DFT results

Our DFT code (PBE) predicts that W Σ5(210) with B and H has a boundary energy of -1.26 J/m², an embrittling potency of -0.152 eV per solute and a boundary expansion of 0.558 Å.
VASP (PBEsol) gives strained Si (ε = −0.31%) doped to N_B = 1 × 10¹³ cm⁻³ a binding energy of 37.3 meV, a rms radius of 2.93 nm and a freeze-out temperature of 43.7 K.
Experiment gives NaOH (Cmcm) a density of 2.03 g/cm³. r2SCAN+rVV10 gives caustic soda (space group P2₁, No. 4) a density of 2.34 g/cm³.
r²SCAN gives sinoite (disilicon dinitride oxide) a magnetic moment of 0.0 μB/atom.
vdW-DF-cx predicts that MgIn₂O₂Cl₄ (space group C2/m, No. 12) has a volume of 20 Å³/atom.
r²SCAN gives barium lithium hydride (space group Pm3̄m, No. 221) a formation energy of -0.6 eV/atom.
VASP (PBEsol) predicts that CdTe with 8% MgTe, doped with 10^17 cm⁻³ Li, grown at 750 °C with anion share 1 has a log10 of the holes per cm³ of 17.83, an acceptor level of 0.0624 eV and a supersaturation of -0.924 eV.
r²SCAN gives BaLa2Cu6 (space group P6/mmm) a volume of 22 Å³/atom.
r²SCAN predicts that W9ZnC8 (space group P-6m2) has a density of 15.25 g/cm³, a cohesive energy of 7.57 eV/atom and a states at Fermi level of 0.144 per eV per atom.
an optimally tuned hybrid (PBE-based, with a spin-orbit correction) predicts that caesium aluminate (space group Fd3̄m, No. 227) has a calculated excess of the least direct gap over the band gap, by the optimally tuned hybrid of 0.00 eV.
VASP (PBEsol) predicts that Be-doped BP (10^18.5 cm⁻³) grown at 1100 °C with an anion share of 1 has a log10 of the holes per cm³ of 18.28, a log10 of the compensating charge per cm³ of 15.33 and a supersaturation of -0.0855 eV.
HSE predicts that CuBSeS (space group Pna21) has a calculated least direct gap of 3.15 eV.
r²SCAN gives scandium orthoniobate (space group P1̄, No. 2) a volume of 15 Å³/atom.
Our DFT code (PBEsol) predicts that Si: silicon with 1 H added and 2 Si removed, in charge state −1, structure 53e206 has an energy from the start of -1.20 eV.
r2SCAN+rVV10 predicts that a (001)-oriented surface of RaSeS (space group C2/m, No. 12) has a surface energy of 0.2 J/m2.
Experiment gives PrFe4P12 (Im-3) a volume of 14.03 Å³/atom (diffraction). r²SCAN gives PrFe4P12 (space group Im-3) a volume of 14 Å³/atom.
r2SCAN+rVV10 predicts that Th3N3H2 (space group R3m) has a formation energy of -1.5 eV/atom.
r²SCAN predicts that MgIr₂B₂ (space group Fddd, No. 70) has a volume of 14 Å³/atom.
r²SCAN predicts that the (001) surface of PtSi51 (space group P1) has a surface energy of 1.6 J/m2.
GGA-PBEsol predicts that interstitial O in ZrPtAu (space group Pnma) has a binding energy of one added O atom of 1.16 eV, a volume that one added O atom takes up of 9.3 Å³ and a change of the cell's net moment with one O atom added of 0.00 μB.
r2SCAN+rVV10 predicts that a (0001)-oriented surface of KZnP (space group P6₃/mmc, No. 194) has a work function of 1.4 eV.
r²SCAN predicts that BaAuSi (space group P2₁3, No. 198) has a calculated band gap of 0.0 eV.
r²SCAN gives CaSbO₂I (space group Cmcm, No. 63) an electronic permittivity by r2SCAN of 4.76.
HSE gives LiEr₂NS₂ (space group P3̄m1, No. 164) (remark: 4f levels left out) a calculated band gap of 1.8 eV.
GGA-PBE gives Hg₂In₃As₃Se₂ (space group C222₁, No. 20) (non-spin-polarized) a volume of 30 Å³/atom.
r²SCAN predicts that a (0001)-oriented surface of Ca₂Pt₃Ga (space group R3̄m, No. 166) has a work function of 2.8 eV.
r²SCAN predicts that YAgSe₂ (space group P2₁2₁2₁, No. 19) has a volume of 25 Å³/atom.
r²SCAN gives Ba₂Ni₂Ga₃Al (space group Cm, No. 8) a calculated band gap of 0.0 eV.
Quantum ESPRESSO (PBE) gives a 20 µm, 4×10¹⁵ cm⁻³ doped 2H-Al₂AsP drift layer (remark: an upper limit) a log10 of the tunnelling current at breakdown of -20 A/cm².
Experiment gives ZrSiTe (tetragonal, P4/nmm) a density of 6.309 g/cm³ (X-ray density from lattice parameters). r²SCAN predicts that zirconium silicon telluride (space group I4/mmm, No. 139) has a density of 5.30 g/cm³, an energy above competing phases of 15 meV/atom, a cohesive energy of 5.09 eV/atom and a states at Fermi level of 0.25 per eV per atom.
r²SCAN gives Sr₃InP₃ (space group Pnma, No. 62) a formation energy of -1.2 eV/atom.
HSE gives RbLaSe2 (space group R-3m) a calculated least direct gap of 3.38 eV.